Ni<sub>4</sub>Pd<sub>3</sub> (space group R-3m), FM | PBE | E<sub>form</sub> 0.07 eV per atom
rock-salt YS (space group Fm-3m) | PBEsol | atomic volume 20.3 Å³ per atom [observed: volume 20.65 Å³/atom (diffraction)]
BN (space group F-43m) | LDA | hole effective mass (harmonic mean over directions) 0.524 m0
tetragonal SiS<sub>2</sub> (space group I-42d) | LDA | lattice parameter along the a axis 5.368 Å | lattice constant c 8.651 Å | density ρ 2.457 g cm⁻³ | nearest-neighbor distance averaged over all atoms 2.132 Å | distance from sulfur to the closest atom in its first coordination shell 2.132 Å | longest center-to-vertex distance in the S coordination polyhedron 2.132 Å [observed: a = 5.42, c = 8.718 Å (X-ray diffraction); SiS2 (orthorhombic, Ibam): density 2.02 g/cm³]
TiO<sub>2</sub> (space group P3<sub>2</sub>21), ε<sub>biax</sub> = -1.6% in the (0001) plane | PBE+D2 | atomic volume 18.2 Å³ per atom [observed: unstrained TiO2 (P42/mnm): volume 10.41 Å³/atom (diffraction)]
Ni<sub>4</sub>PdAuMn<sub>2</sub> (space group Pmmm) | MACE-MPA-0 (machine-learned potential) | lowest ω<sub>opt</sub>(Γ) (< 0 if imaginary) 90.52 1/cm
CuFeSe2 (space group P3m1), +1.5% biaxial strain in the (0001) plane | LDA | magnetic moment per atom 0.93 μB/atom
GeTe, 2D form | HSE06@PBE | CBM depth below vacuum 3.21 eV
ordered HgS<sub>0.5</sub>Se<sub>0.5</sub> (space group Cm), ε<sub>biax</sub> = +2.4% in the (010) plane | PBEsol | ΔE vs. the undeformed cell 6.978 meV atom⁻¹ | ⟨σ<sub>∥</sub>⟩ (tension positive) 1.750 GPa
ordered In<sub>0.25</sub>Ga<sub>0.75</sub>P (space group R3m) | MACE-MPA-0 (machine-learned potential) | atomic volume 22.3 Å³ per atom
Ga2Al2PAs3 (space group Cm), +1% uniaxial strain along [100] | PBE+D4 | atomic volume 22.3 Å³ per atom
Pt<sub>3</sub>Mn (space group P4/mmm) | PBE (remark: not the ground state) | density ρ 17.56 g cm⁻³ | nearest-neighbor distance averaged over all atoms 2.774 Å | lattice parameter along the a axis 3.923 Å | lattice constant c 3.933 Å | average of the 12 shortest interatomic distances from the Pt site 2.776 Å
ordered AlP<sub>0.5</sub>As<sub>0.5</sub> (space group R3m), ε<sub>biax</sub> = +1% in the (0001) plane | LDA | atomic volume 21.5 Å³ per atom
ZnCd<sub>2</sub>Cl<sub>6</sub>, 2D form, biaxial strain ε<sub>∥</sub> = +1.2% | LDA (remark: without LO-TO splitting) | highest phonon wavenumber at q = 0 (without LO–TO splitting) 249 1/cm
Cd<sub>6</sub>SSe<sub>5</sub> (space group P3m1) | PET-MAD-S 1.6 (machine-learned potential) | atomic volume 28.2 Å³ per atom
Co<sub>6</sub>TiGe<sub>4</sub>Si<sub>2</sub> (space group P-6m2) | PET-OMat-S (machine-learned potential) | lowest ω<sub>opt</sub>(Γ) (< 0 if imaginary) -79.78 1/cm